DFT results

CsGeBr2Cl (010) surface (Cm), 16.0 Å slab
functional: PBE+D3(BJ)
EA: 3.68 eV

Al5PAs4 (R3m), (11-20) surface, 8.0 Å film
functional: GGA-PBE
EA: 4.23 eV

ZrSiO4 (100) surface (I-4m2), 7.4 Å slab
functional: GGA-PBE
EA: 2.84 eV

PtS2 (P-3m1), nanosheet, 1-layer-thick film
functional: rSCAN
EA: 4.72 eV

Cd2SeTe (11-20) surface (P3m1), 4.5 Å slab
functional: optB88-vdW
EA: 3.70 eV

AlSb (110) surface (F-43m), 4.4 Å slab
functional: HSE06@PBE
EA: 3.47 eV
observed: electron affinity 3.6 eV ((110) face, photoelectric threshold minus the band gap)

InGa2As3 (P3m1), (11-20) surface, 4.1 Å film
functional: optB88-vdW
EA: 3.61 eV

Ag4SeTe (010) surface (Pc), 8.7 Å slab
functional: LDA
EA: 4.58 eV

YTaO4 (100) surface (P21), 10.2 Å slab
functional: GGA-PBE
EA: 3.91 eV

berndtite (SnS2) (P-3m1), nanosheet, 1-layer-thick film
functional: LDA
EA: 5.38 eV
observed: SnS2 (P-3m1): electron affinity 4.16 eV (single crystal, 300 K, slight surface contamination, possible band bending, XPS and IPES)

ZrTiO4 (010) surface (P21/m), 3.8 Å slab
functional: HSEsol
EA: 3.03 eV

MoSTe, nanosheet
functional: LDA
remark: doubtful
EA: 4.86 eV

PtS, film with its surfaces parallel to the (101) planes, thickness ~9 Å, Se replacing the outermost S atoms
functional: HSE06@PBE
EA: 4.85 eV

In2SeS (R3m), nanosheet, 3-layer
functional: PBEsol+D3(BJ)
remark: doubtful
EA: 5.14 eV

hexagonal ZnTe (10-10) surface (P63mc), 3.7 Å slab
functional: HSE06@PBE
EA: 2.79 eV
observed: ZnTe (zincblende, F-43m): electron affinity 3.53 eV (300 K)

LiInBr2I2 (P2/m), nanosheet, 1-layer-thick film
functional: PBE+D3
EA: 4.96 eV